Calculated properties

crystal & space group & system & theory & average volume per atom [Å3/atom] & experiment \\
\hline
Cr$_{3}$Si & No. 223 & under biaxial strain of -1% in the (111) plane & PET-OMAD-S (machine-learned potential) & 11 & unstrained Cr3Si (Pm-3n): volume 11.81 Å³/atom (diffraction) \\